Al<sub>3</sub>PAs<sub>2</sub> (No. 156) ([11-20], [0001] shear strain component = +3%) was studied in DFT (PBE), where its hole effective mass (harmonic mean over directions) equals 0.289 m₀, its energy difference ΔE with respect to the unstrained lattice equals 2.365 meV atom⁻¹ and its shear component of the stress tensor equals 1.116 GPa. SrCaSn2O6 (Fm-3m) was studied in SCAN (remark: doubtful), where its hole effective mass (harmonic mean over directions) equals 1.024 m₀. Within DFT-LDA, Y<sub>2</sub>CdSe<sub>4</sub> (No. 227) (P = 0.5 GPa) is found to have a hole effective mass (harmonic mean over directions) of 0.288 m₀. Measurements on CuCl (F-43m) find a hole mass of 2 m_e (experimental value from a literature table). Within PBEsol+D3(BJ), zinc-blende copper(I) chloride is found to have a hole effective mass (harmonic mean over directions) of 0.687 m₀. Within r2SCAN meta-GGA, ScAl<sub>3</sub>N<sub>4</sub> (No. 8) is found to have a hole effective mass (harmonic mean over directions) of 2.739 m₀. Within DFT (PBEsol), ceria (CeO2) (Fm-3m) (+2% biaxial strain in the (111) plane, other dimensions held) (remark: doubtful) is found to have a hole effective mass (harmonic mean over directions) of 1.420 m₀. Within DFT-LDA, a nanosheet of molybdenum ditelluride (in-plane strain: -1%, biaxial) is found to have a hole effective mass (harmonic mean over directions) of 0.707 m₀, an energy difference ΔE with respect to the unstrained lattice of 2.649 meV atom⁻¹ and an avg. in-plane σ<sub>2D</sub> (tension > 0) of -1.219 N/m. Within RPBE, Sr<sub>4</sub>Sb<sub>2</sub>O (No. 139) (lattice parameters set to Ca<sub>4</sub>Sb<sub>2</sub>O values) is found to have a hole effective mass (harmonic mean over directions) of 0.259 m₀. SnSi6C7 (R3m) was studied in r2SCAN meta-GGA, where its hole effective mass (harmonic mean over directions) equals 0.603 m₀. Within DFT (PBEsol), titanium orthosilicate (No. 109) ((100) biaxial strain, ε<sub>∥</sub> = +1.5%, ε<sub>⊥</sub> = 0) is found to have a hole effective mass (harmonic mean over directions) of 1.631 m₀. Within PBEsol+D3(BJ), In<sub>6</sub>Al<sub>2</sub>P<sub>7</sub>As (No. 156) is found to have a hole effective mass (harmonic mean over directions) of 0.201 m₀. Within r2SCAN meta-GGA, Ba<sub>3</sub>La<sub>2</sub>S<sub>6</sub> (No. 139) (remark: doubtful) is found to have a hole effective mass (harmonic mean over directions) of 0.783 m₀. antimony trifluoride (No. 62) was studied in r2SCAN+D3(BJ) (remark: doubtful), where its hole effective mass (harmonic mean over directions) equals 5.259 m₀. CSi<sub>3</sub>O<sub>8</sub> (No. 65) was studied in DFT (PBEsol), where its hole effective mass (harmonic mean over directions) equals 1.345 m₀. WMo3S8 (Imm2) was studied in DFT (PBE), where its hole effective mass (harmonic mean over directions) equals 0.686 m₀. Within DFT (PBE), InGaAlP3 (Cm) is found to have a hole effective mass (harmonic mean over directions) of 0.248 m₀, a Hill shear modulus of 42.04 GPa, a Young's modulus (Voigt–Reuss–Hill average) of 105.7 GPa, a Poisson's ratio ν<sub>H</sub> in the Hill approximation of 0.257 and a calculated Vickers hardness (empirical relation) of 6.348 GPa. Within PW91, Hf<sub>3</sub>ZrO<sub>8</sub> (No. 121) (uniaxial strain ∥ [001]: -1%) (remark: doubtful) is found to have a hole effective mass (harmonic mean over directions) of 1.886 m₀. Within rVV10, Pb2SbNbO6 (Pmm2) (remark: doubtful) is found to have a hole effective mass (harmonic mean over directions) of 1.623 m₀. YSc<sub>6</sub>InN<sub>8</sub> (No. 12) ((001) biaxial strain, ε<sub>∥</sub> = +3%, ε<sub>⊥</sub> = 0) was studied in DFT (PBEsol), where its hole effective mass (harmonic mean over directions) equals 0.385 m₀, its energy difference ΔE with respect to the unstrained lattice equals 28.92 meV atom⁻¹ and its average of the two in-plane principal stresses (tension taken as positive) equals 12.44 GPa. Within DFT (PBE), KBiTi2O6 (Fm-3m) (remark: doubtful) is found to have a hole effective mass (harmonic mean over directions) of 1.447 m₀. Within DFT (PBEsol), PZT 50/50 (No. 87) ((001) biaxial strain, ε<sub>∥</sub> = +3%, ε<sub>⊥</sub> = 0) is found to have a hole effective mass (harmonic mean over directions) of 0.674 m₀, an energy difference ΔE with respect to the unstrained lattice of 25.60 meV atom⁻¹ and an average of the two in-plane principal stresses (tension taken as positive) of 9.974 GPa. HfZr<sub>3</sub>O<sub>8</sub> (No. 111) ((110) plane strained biaxially by -1%) was studied in DFT (PBEsol) (remark: doubtful), where its hole effective mass (harmonic mean over directions) equals 1.538 m₀. Within DFT (PBEsol), Na<sub>4</sub>FeO<sub>3</sub> (No. 9) (remark: doubtful) is found to have a hole effective mass (harmonic mean over directions) of 2.265 m₀. CuCo<sub>4</sub>AlSe<sub>8</sub> (No. 216) (uniaxial strain ∥ [111]: -0.5%) was studied in DFT (PBE) (remark: doubtful: the gap is so narrow that the bands may be inverted), where its hole effective mass (harmonic mean over directions) equals 0.747 m₀. Within DFT-LDA, double perovskite BYNO ((111) plane strained biaxially by -1%) (remark: doubtful: the result may have an error that comes from the set-up or the analysis) is found to have a hole effective mass (harmonic mean over directions) of 1.398 m₀. Within r2SCAN+rVV10, Sn<sub>4</sub>SSe<sub>2</sub>Te (No. 6) is found to have a hole effective mass (harmonic mean over directions) of 0.251 m₀. wurtzite magnesium telluride (No. 186) ((0001) plane strained biaxially by -0.75%) was studied in DFT (PBE), where its hole effective mass (harmonic mean over directions) equals 0.492 m₀, its energy difference ΔE with respect to the unstrained lattice equals 0.789 meV atom⁻¹ and its average of the two in-plane principal stresses (tension taken as positive) equals -0.469 GPa. monoclinic Sr2SeSO2 (Cc) was studied in vdW-DF-C09, where its hole effective mass (harmonic mean over directions) equals 1.370 m₀. GaAlAsSb (No. 160) was studied in DFT (PBE) (remark: doubtful: the gap is so narrow that the bands may be inverted), where its hole effective mass (harmonic mean over directions) equals 0.080 m₀. SiGe (No. 11) ((001) plane strained biaxially by -1.2%) was studied in DFT (PBEsol) (remark: doubtful: the gap is so narrow that the bands may be inverted), where its hole effective mass (harmonic mean over directions) equals 0.153 m₀. Within AM05+U, MgZn<sub>5</sub>O<sub>6</sub> (No. 146) is found to have a hole effective mass (harmonic mean over directions) of 0.671 m₀. Within AM05, cesium lithium chromate (No. 216) (remark: doubtful) is found to have a hole effective mass (harmonic mean over directions) of 2.931 m₀.